compound & space group & case & theory & remark & result & experiment \\
\hline
Ruddlesden–Popper Sr₃Ti₂O₇ & I4/mmm & - & PBE0 & - & formation energy from the elements -3.24 eV per atom & - \\
tetragonal CsAuCl3 perovskite & I4/mmm & - & SCAN & - & formation energy from the elements -1.29 eV per atom & - \\
trippkeite CuAs₂O₄ & - & - & revPBE & it relaxed far from the starting structure & formation energy from the elements -0.90 eV per atom & - \\
tetragonal LaCuOS & P4/nmm & - & PBE & - & formation energy from the elements -2.05 eV per atom & - \\
C15 TaCo₂ & Fd-3m & - & HSE06+D3 & - & atomic volume 13.0 Å³/atom & volume = 12.59 Å³/atom (diffraction) \\
cubic LiI & Fm-3m & geometry: r2SCAN-rVV10 & r2SCAN+rVV10 with independent particles and r2SCAN+rVV10's gap, at 589 nm & - & index of refraction 2.11; birefringence 0.000 & refractive index = 1.95 (Eu-activated) \\
cubic Yb & Fm-3m & - & HSEsol & - & ΘD 114 K & Yb (phase not stated): Debye temperature = 118 K (low-temperature limit) \\
alpha-P4S3 & Pnma & - & HSE06 & - & computed band-gap energy 3.78 eV & - \\